First-principles data

[r²SCAN] La4PSbAs2 (Cmmm), -0.75% biaxial strain in the (001) plane: average volume per atom = 30.3 A^3/atom
[HSE06] cubic ordered Ta0.25Nb0.75B (Pm-3m, cubic), uniaxial strain ε = -1.6% along [110]: average volume per atom = 12.0 A^3/atom
[PBEsol] rhombohedral In4SnSe8 (R3m, rhombohedral), uniaxial strain ε = +1.5% along [1-100]: average volume per atom = 27.0 A^3/atom
[PBEsol] tetragonal Fe3Pt (P4/mmm, tetragonal): average volume per atom = 12.5 A^3/atom [experiment: Fe3Pt (Pm-3m): volume = 12.97 Å³/atom (diffraction)]
[PBEsol] monoclinic CdMnSe2 (Cm, monoclinic): average volume per atom = 25.7 A^3/atom
[MACE-MPA-0 (machine-learned potential)] cubic MnAl12 (Im-3, cubic), uniaxial strain ε = +0.75% along [111]: average volume per atom = 15.8 A^3/atom
[PBEsol] MgZnPbMnO6 (R3): average volume per atom = 10.8 A^3/atom
[MS-PBEl] delta-WC, +0.75% (11-20) biaxial strain: average volume per atom = 10.5 A^3/atom [experiment: unstrained WC (P-6m2): volume = 10.38 Å³/atom (diffraction)]
[HSEsol] Gd3ZrO (P-4m2): average volume per atom = 23.0 A^3/atom
[PET-MAD-S 1.6 (machine-learned potential)] tetragonal WPd7 (I4/mmm, tetragonal), at p = 4.5 GPa: average volume per atom = 14.6 A^3/atom
[r2SCAN+rVV10] monoclinic V2ReS6 (Cm, monoclinic), uniaxial strain ε = -1.5% along [010]: average volume per atom = 16.9 A^3/atom
[r²SCAN] rhombohedral Ti4WC4N (R-3m, rhombohedral): average volume per atom = 10.0 A^3/atom
[r2SCAN+rVV10] monoclinic TiCo2Al5 (P2/m, monoclinic): average volume per atom = 13.6 A^3/atom
[PET-OMAD-S (machine-learned potential)] orthorhombic Zn2SnPbAs2Sb2 (Fmm2, orthorhombic): average volume per atom = 28.6 A^3/atom
[PBEsol] monoclinic ordered Ti2Ru3BiSb0.5As0.5 (Cm, monoclinic), -2% (001) biaxial strain: average volume per atom = 16.3 A^3/atom
[r²SCAN] hcp Co (P63/mmc): average volume per atom = 10.6 A^3/atom [experiment: volume = 11.08 Å³/atom (diffraction)]